| Crystal | Symmetry | System | Theory | Remark | Result | observed |
|---|---|---|---|---|---|---|
| rhombohedral Sc4O3S3 | R32 | neutral Va_O, 30-atom supercell, elemental reference states | GGA-PBEsol | - | energy of formation 6.22 eV | - |
| Ti2CoCuSb2 | R3m | (11-20) surface, 6.3 Å film | GGA-PBEsol | - | mean nearest-neighbor separation 2.478 Å; z_max − z_min of the slab's atomic positions 4.538 Å; shortest interatomic contact 2.350 Å | - |
| hexagonal silicon carbide | P-6m2 | sheet, 3-layer | rev-vdW-DF2 | - | computed Eg (direct) 1.765 eV | bulk SiC (cubic, F-43m): smallest direct gap = 6.0 eV (300 K) |
| ordered GaSe0.5S0.5 | - | neutral Va_Ga (next to 1 Ga and 3 Se) in a sheet, 36-atom supercell, elemental reference states | DFT-LDA | doubtful: it includes the strain energy of another functional's geometry | energy of formation 2.37 eV | - |
| TiSiGe | P2/c | (001) surface, 6.3 Å film | GGA-PBEsol | - | work function Φ 4.66 eV | - |
| BaSr3Si8 | R32 | - | PET-MAD-S 1.6 (machine-learned potential) | - | isotropic shear modulus μ (Hill approximation) 28.74 GPa; Young's modulus E in the Hill approximation 74.08 GPa; ω_max(Γ) of the simulation cell 391.2 cm-1; energy relative to the composition-weighted average of BaSi2 and SrSi2 in their P4332 forms 1.571 meV/atom; isotropic Poisson ratio (VRH) 0.289; longitudinal sound velocity vl (polycrystalline) 5.160 km s⁻¹ | - |
| β-germanium nitride | - | - | r²SCAN | doubtful: it includes the strain energy of another functional's geometry | E_form -0.17 eV atom⁻¹ | Ge3N4 (phase not stated): formation enthalpy = -15.7 kcal/mol (298 K) |
| monoclinic Ge2Si5 | Cm | As_Ge (site 3 of 4), 12.5% As doping | GGA-PBEsol | - | lattice parameter a 12.87 Å; length of lattice vector b 3.907 Å; lattice parameter c 11.64 Å; average bond length at the dopant site (4 nearest neighbors) 2.437 Å; volume change per atom -0.311 % | - |
| ε-tantalum nitride | P-62m | (10-10) face, 10.6 Å slab | PW91 | doubtful: it includes the strain energy of another functional's geometry | surface energy γ 3.42 J m⁻² | - |
| trigonal aluminum gallium nitride (Al5GaN6) | P31m | (10-10) face, 4.7 Å slab | DFT-LDA | doubtful: it includes the strain energy of another functional's geometry | surface energy γ 2.82 J m⁻² | - |
| 2H-Si0.5Ge0.5 | - | - | HSE06@PBE | - | computed maximum gap around the Fermi energy 1.007 eV; computed HOMO-LUMO energy gap ΔEHL 1.007 eV | Si0.5Ge0.5 (alloy, amorphous): optical gap = 1.45 eV (film, hydrogenated a-Si,Ge:H, about 50 at.% Ge, glow discharge, Tauc plot) |
| K2NiF4-type Ba2RuO4 | I4/mmm | - | GGA-PBEsol | - | lattice parameter a 3.934 Å; lattice parameter c 13.30 Å; density ρ 7.092 g cm⁻³; mean nearest-neighbor separation 2.189 Å; shortest interatomic contact 1.967 Å | a = 3.99, c = 13.43 Å (powder, X-ray diffraction) |